Calculated properties

In3 P2 Sb1 in P3m1
functional: PET-OMat-S (machine-learned potential)
remark: without LO-TO splitting
top zone-centre optical mode: 299 cm⁻¹
expt.: In3 P2 Sb1 (alloy, F-43m): highest zone-centre phonon = 295 cm⁻¹ (film, room-temperature Raman scattering)

Bi2OS2 in P4/nmm
functional: rev-vdW-DF2
mean atomic volume: 22.0 Å³/atom

Cd3 Mg4 S4 Se3 in R3m, -1.2% biaxial strain in the (11-20) plane
functional: PBEsol
mean atomic volume: 24.7 Å³/atom

intermetallic Fe2PtNi in Cmmm, -1% uniaxial strain along [001]
functional: EAM (force field)
mean atomic volume: 11.8 Å³/atom